{"formula": "Cr3Si-type Nb₃Pt", "xc": "DFT-PBE", "D(E) averaged from about 0.2 eV below to about 0.2 eV above EF [states/eV per atom]": 1.247}
{"formula": "Al1 O4 Ta1", "sg": "Cmc2₁", "case": "(001)-plane biaxial strain: +2.25%, cell clamped out of plane", "xc": "DFT-PBEsol", "calculated direct band gap [eV]": 2.986}
{"formula": "Au1 Cu9 Ga2", "sg": "P3m1", "xc": "DFT-PBE", "D(E) averaged from about 0.4 eV below to about 0.4 eV above EF [states/eV per atom]": 0.305}
{"formula": "As1 Ga4 P2 Sb1", "sg": "Cm", "xc": "DFT-r2SCAN", "incompressibility [GPa]": 72}
{"formula": "Al1 N6 Sc5", "sg": "C2/m", "xc": "DFT-PBEsol", "Hill shear modulus [GPa]": 162.5, "VRH-averaged elastic modulus E [GPa]": 389.9}
{"formula": "Cs1 Li1 O1", "sg": "Cmcm", "xc": "DFT-HSE06", "calculated bandgap [eV]": 2.84}
{"formula": "Ag1 Cu2 Sn1", "sg": "R3m", "case": "8 GPa", "xc": "PBEsol+D3(BJ)", "calculated bandgap [eV]": 0.00}
{"formula": "Sc2InAlO6", "sg": "P-6m2", "xc": "DFT-PBEsol", "ρ_calc [g/cm^3]": 4.663, "mean nearest-neighbor separation [Å]": 1.999, "lattice parameter a [Å]": 3.387, "unit-cell parameter c [Å]": 11.74, "average nearest-neighbor distance at the 5-coordinate In site [Å]": 2.046}
{"formula": "C2 Si1 Zr1", "sg": "P6₃mc", "xc": "PW91", "reciprocal of the direction-averaged inverse hole effective mass [m0]": 0.221}
{"formula": "Mg4 Se1 Te3", "sg": "P4̄m2", "xc": "DFT-r2SCAN", "reciprocal of the direction-averaged inverse hole effective mass [m0]": 0.521}
{"formula": "GeSi2O6", "sg": "C2", "case": "+0.5% biaxial strain in the (001) plane", "xc": "DFT-r2SCAN", "remark": "doubtful", "reciprocal of the direction-averaged inverse hole effective mass [m0]": 3.272}
{"formula": "stannite Cu₂ZnGeS₄", "xc": "PET-MAD-S 1.6 (machine-learned potential)", "elastic constant C44 [GPa]": 46.56}
{"formula": "Pd1 Pt1 Sn8", "sg": "C222", "case": "+1% uniaxial strain parallel to [100]", "xc": "PET-OMat-S (machine-learned potential)", "atomic volume [Å³/atom]": 25.0}
{"formula": "Co1 Mn1 Pd1 Pt1", "sg": "Pmmm", "xc": "DFT (LDA)", "net magnetic moment μ [Bohr magnetons per atom]": 0.00}
{"formula": "ZrTi3Si8", "sg": "Cm", "xc": "DFT-r2SCAN", "D(E) averaged from about 0.4 eV below to about 0.4 eV above EF [states/eV per atom]": 0.251}
{"formula": "Mg1 O5 Zn4", "sg": "I4̄m2", "xc": "SevenNet-0 (machine-learned potential)", "elastic constant C44 [GPa]": 64.17}
{"formula": "BiSbSeTe2", "case": "sheet, +1% biaxial strain in its plane", "xc": "DFT-PBE", "strain energy [meV per atom]": 1.413, "mean normal membrane stress (tension positive) [N/m]": 0.689}
{"formula": "B20 NiSi", "sg": "P2₁3", "xc": "AM05", "D(E) averaged from about 0.2 eV below to about 0.2 eV above EF [states/eV per atom]": 0.329}
{"formula": "Fe1 S4 Sb2", "sg": "Pnma", "case": "6 GPa", "xc": "DFT-PBEsol", "remark": "doubtful", "lattice parameter a [Å]": 10.66, "length of lattice vector b [Å]": 3.556, "unit-cell parameter c [Å]": 12.92, "ρ_calc [g/cm^3]": 5.798, "mean nearest-neighbor separation [Å]": 2.306, "min. Fe–1NN distance [Å]": 2.151, "measured": "Fe1 S4 Sb2 (berthierite, Pnma) at ambient pressure: density = 4.64 g/cm³; Fe1 S4 Sb2 (orthorhombic berthierite, Pnma): a = 11.385, b = 3.765, c = 14.147 Å (Pnma setting, powder XRD, on the paper's own axes)"}
{"formula": "GeSiN2O", "sg": "P21", "case": "+1.5% biaxial strain in the (010) plane", "xc": "HSE06@PBE", "calculated direct band gap [eV]": 5.157}
{"formula": "cubic PbVO3", "sg": "Pm-3m", "xc": "r²SCAN+rVV10", "D(E) averaged from about 0.2 eV below to about 0.2 eV above EF [states/eV per atom]": 0.290, "spin polarisation in the vicinity of the Fermi level [%]": 99.48}
{"formula": "As1 Bi1", "sg": "R3m", "xc": "vdW-DF-C09", "lowest optical phonon frequency at Γ (imaginary shown as negative) [cm-1]": 100.2}
{"formula": "F1 Fe1 Li8 O5", "sg": "P6₃", "xc": "PBE+U", "largest single-site spin moment (m_max) [μ_B]": 4.170}
{"formula": "B2 AgMg", "sg": "Pm-3m", "xc": "DFT-r2SCAN", "incompressibility [GPa]": 72, "measured": "bulk modulus = 66.2 GPa (beta', single crystal, 250 K, from single-crystal elastic constants)"}